Formula  Symmetry  Functional  Volume per atom [Å³ per atom]  lab value
LiNiBe₄  F-43m  r2SCAN  9  -
rock-salt TiN  -  vdW-DF3-opt2  9  volume 9.49 Å³/atom (diffraction)
Zn₄TeSe₃  I-42m  HSE06  25  -
TiFeAs  P-62m  r2SCAN  14  -
BaRhPb  Pnma  r²SCAN+rVV10  26  -
SiTeS  Pbcm  r2SCAN  32  -
Hg₂CdTe₂Se  Imm2  r²SCANh  33  -
BaVS3  Cmc21  r2SCAN  23  volume 21.73 Å³/atom (diffraction)
AlCrCl₆  C2  r²SCAN+U  24  -
HfNiAu  P-6m2  r2SCAN  16  -
CdZnGe2As4  I-4  HSE06+D3  23  -
Tb₂Al  Pnma  r2SCAN  27  -